First-principles data

| crystal | space group | experiment | theory | remark | highest Γ-point phonon frequency [cm-1] |
|---|---|---|---|---|---|
| Ca2BiScO6 | P21/c | - | r²SCAN | without LO-TO splitting | 678 |
| monoclinic Li2SO4 | - | highest zone-centre phonon 1194 cm⁻¹ (Raman) | HSE | without LO-TO splitting | 1229 |
| PbRb2O3 | Cmc2_1, orthorhombic | - | r2SCANh | without LO-TO splitting | 612 |
| Gd3CuO6 | P-1 | - | r2SCAN+U | without LO-TO splitting | 629 |
| AgYTe2 | P-42_1m, tetragonal | - | r2SCANh | without LO-TO splitting | 159 |
| Ba3SiO5 | I4/mcm | - | r2SCAN0 | without LO-TO splitting | 929 |
| InAlO3 | P63/mmc | - | HSEsol | without LO-TO splitting | 804 |
| HgSc2O4 | Fd-3m | - | r2SCANh | without LO-TO splitting | 638 |
| TaAlO4 | C2/m, monoclinic | - | r²SCAN | without LO-TO splitting | 954 |
| Nb5NaRb4O15 | Pm, monoclinic | - | r2SCANh | without LO-TO splitting | 899 |
| La2ZnNiO6 | R-3 | - | r2SCAN+U | without LO-TO splitting | 659 |
| pyrochlore Ti2Lu2O7 | Fd-3m, cubic | - | HSE | without LO-TO splitting | 815 |
| wolframite-type WNiO4 | - | highest zone-centre phonon 892 cm⁻¹ (monoclinic wolframite, single crystal, 300 K, polarized Raman scattering) | HSE | without LO-TO splitting | 915 |
| In4AsP3 | Amm2 | - | r2SCANh | without LO-TO splitting | 329 |
| BeGeP2 | I-42d | - | r²SCAN | without LO-TO splitting | 599 |
| Ag2MgSiS4 | Pc | - | r2SCANh | without LO-TO splitting | 528 |
| Sn2TiO6 | P4_2/mnm, tetragonal | - | HSE | without LO-TO splitting | 789 |
| defect chalcopyrite Ga2ZnTe4 | - | - | r²SCAN | without LO-TO splitting | 213 |
| Ag2ZnGeS4 | Pmn21 | - | r²SCAN | without LO-TO splitting | 391 |
| HfSc2O5 | Cmcm, orthorhombic | - | r²SCAN | without LO-TO splitting | 748 |
| Al5Sc3O12 | Ia-3d, cubic | - | HSE06+D3 | without LO-TO splitting | 951 |
| Al2Ba3As4 | Pnma, orthorhombic | - | HSEsol | without LO-TO splitting | 382 |
| Nd3Ga5SiO14 | P3 | - | r²SCAN | without LO-TO splitting | 959 |
| chalcopyrite MgSiAs2 | I-42d | - | HSEsol | without LO-TO splitting | 409 |